Simulation summary

Task: estimate the DFT-r2SCAN result for WC-type molybdenum phosphide.
Answer: bulk resistivity × MFP, basal plane 13.01 10⁻¹⁶ Ω m² and ρλ along the c-axis 9.168 10⁻¹⁶ Ω m²

Task: estimate the PET-MAD-S 1.6+D3(BJ) (machine-learned potential) result for AlBN2 [P-4m2].
Answer: average volume per atom 7.9 Å³ per atom

Q: What does DFT-PBEsol give for InGaN2 [P3m1] (-1% biaxial strain in the (0001) plane)?
A: The unit-cell parameter a is 3.317 angstrom, the lattice constant c is 5.526 angstrom, the crystal density is 6.702 g cm⁻³, the average nearest-neighbour interatomic distance is 1.986 angstrom, the minimum distance from In to its nearest neighbors is 2.091 angstrom and the distance from indium to the furthest atom in its first coordination sphere is 2.161 angstrom.

Task: estimate the DFT-PBEsol result for lead chloride [No. 225].
Answer: crystal density 5.575 g cm⁻³, average nearest-neighbour interatomic distance 2.996 angstrom, unit-cell parameter a 6.920 angstrom and average Pb-site bond length (8 nearest neighbors) 2.996 angstrom
Experiment gives PbCl2 (Pnma) a density of 5.85 g/cm³ (specific gravity).

Task: estimate the DFT-r2SCAN result for SiSn [No. 187] (under biaxial strain of -2.4% in the (0001) plane).
Answer: average volume per atom 26.0 Å³ per atom

Q: What does PET-MAD-S 1.6 (machine-learned potential) give for MgZn2O3 [No. 119] (uniaxial ε_[001] = +4.5%, ε_⊥ = 0)?
A: The elastic strain energy is 11.76 meV per atom and the longitudinal stress in uniaxial tension (+) or compression (−) is 7.003 GPa.

Q: What does DFT-r2SCAN give for face-centered cubic zirconium?
A: The average volume per atom is 23.3 Å³ per atom.
As measured, Zr (Im-3m) has a volume of 23.72 Å³/atom (diffraction).

Task: estimate the DFT-PBEsol result for AlGaN2 [No. 115].
Answer: hole effective mass (harmonic mean over directions) 0.528 mₑ, G_Hill 111.4 GPa, VRH-averaged elastic modulus E 280.9 GPa, C11 381.4 GPa and C12 53.07 GPa

Q: What does DFT-PBEsol give for rock-salt lanthanum monoselenide [No. 225]?
A: The electron-phonon coupling constant λ is 0.372 and the electronic MFP λ_e (T = 300 K) is 6.806 nm.
Experimentally, it has an electron–phonon coupling constant of 0.42 (by McMillan's formula, quoted in Table S2 with specific-heat data).

Q: What does PET-OMAD-S (machine-learned potential) give for niobium arsenide [No. 109] (5 GPa)?
A: The bulk modulus K is 178 GPa.
Experiment gives NbAs (tetragonal, I41md) a bulk modulus of 180 GPa (high-pressure XRD).

Task: estimate the DFT-PBEsol result for B2NAs [No. 115] (under biaxial strain of +2% in the (100) plane).
Answer: bulk modulus K 180 GPa

Task: estimate the HSEsol result for defect chalcopyrite cadmium thiogallate [No. 82].
Answer: computed VBM–CBM gap 3.28 eV
As measured, CdGa2S4 (I-4) has a band gap of 3.44 eV (298 K, direct; nature of gap disputed, absorption).